Calculated properties

## TaW₂ in Fmmm, (001) face, 20.3 Å thick
PBEsol results
density of states within about 0.2 eV of the Fermi level: 0.539 states/eV per atom

## tetragonal zirconium dihydride, oxygen atom occupying a hydrogen lattice site (O_H), 1 out of 32
PBEsol results
density of states within about 0.4 eV of the Fermi level: 0.264 states/eV per atom

## SiGe7 in P-43m
PBEsol results
volume: 23 Å³ per atom

## Hg₅STe₄ in R3m, chlorine atom occupying a tellurium lattice site (Cl_Te) (site 3 of 4), with 25% chlorine
PBE results
lattice constant a: 4.638 Å
mean distance from the doped site to its 4 nearest neighbours: 2.896 Å
change in volume per atom: 0.433 %

## Ti3Pt2NiGe3 in I-4m2, (100) surface, 6.2 Å film
PBE results
work function: 4.3 eV

## tungsten disulfide, neutral tungsten-site vacancy (V_W) in a sheet, cell size N_atoms = 36
PBE results
height between the outermost atoms: 3.156 Å
mean outward shift of the defect site's first shell of neighbours: 0.063 Å
largest shift of a host atom: 0.078 Å

## Co2Cu2Al in I4/mmm, (001) surface, 14.6 Å film
PBE results
surface energy: 1.5 J/m²

## nevskite (bismuth monoselenide), chlorine atom occupying a selenium lattice site (Cl_Se) (site 1 of 3), 1 out of 18
PBE+D3(BJ) results
lattice constant a: 4.239 Å
lattice constant c: 22.52 Å
mean distance from the doped site to its 3 nearest neighbours: 2.959 Å
change in volume per atom: 0.607 %

## Bi2Sb2SeTe5 in Cm, As substituting for Bi (site 1 of 2), 1 in 6
LDA results
remark: doubtful: it includes the strain energy of another functional's geometry
substitution energy: 0.5 eV

## 2H-molybdenum diselenide, antimony atom occupying a molybdenum lattice site (Sb_Mo), 1-in-8 doping, with +3% equibiaxial strain parallel to (0001)
B3LYP results
net spin moment of the cell: 1 μB
largest spin moment on one atom: 0.328 μB

## CaBe₂Ge₂ in P4/nmm, gallium atom occupying a germanium lattice site (Ga_Ge) (4-fold site), with 25% gallium
PBE results
lattice constant a: 3.983 Å
lattice constant c: 10.03 Å
mean distance from the doped site to its 4 nearest neighbours: 2.426 Å
change in volume per atom: -0.878 %

## stannite copper cadmium germanium selenide in I4̄2m, (100) face, 14.3 Å thick
PBE results
electron affinity: 4.8 eV

## YScInN₃ in Pmmm, neutral yttrium interstitial (Yᵢ), 24-atom host supercell, chemical potentials taken from the elemental phases
PBE results
remark: doubtful
formation energy: 6.1 eV

## Ga3Ge2 in R-3m, (10-11) surface, 7.9 Å film
r2SCAN results
density of states within about 0.2 eV of the Fermi level: 0.383 states/eV per atom

## α-copper indium diselenide, (110) face, 8.2 Å thick
PBE results
ionization potential: 5.1 eV
experiment: CuInSe2 (I-42d): ionisation energy = 5.65 eV (single crystal, (011) face, photoelectron spectroscopy)

## cubic magnesium silicide, (111) face, 18.3 Å thick
MACE-MPA-0 (machine-learned potential) results
surface energy: 0.7 J/m²